Computed values

compound & symmetry & case & functional & result & lab value \\
\hline
ZrMoWO8 & #8 & [010] axis strained uniaxially by +0.75% & SevenNet-0 (machine-learned potential) & volume per atom 18 Å³/atom & - \\
Fe4Ga3Ge & #123 & - & PBEsol+SOC & total magnetic moment per atom 0.2 μB/atom & - \\
orthorhombic calcium hydride & - & - & SevenNet-0 (machine-learned potential) & volume per atom 12 Å³/atom & volume = 12.25 Å³/atom (150 K, diffraction) \\
Pt10PbGe & Pmmm & on the lattice of Pt10SnPb & r2SCAN meta-GGA & mean density of states in a window of roughly ±0.4 eV centred on E_F 0.798 states/eV per atom; G_VRH 34.37 GPa; isotropic Young's modulus in the Voigt–Reuss–Hill (VRH) scheme 97.40 GPa; ν_VRH 0.417; polycrystalline longitudinal elastic wave velocity v_l 3.560 km/s; polycrystalline shear wave velocity 1.345 km/s & - \\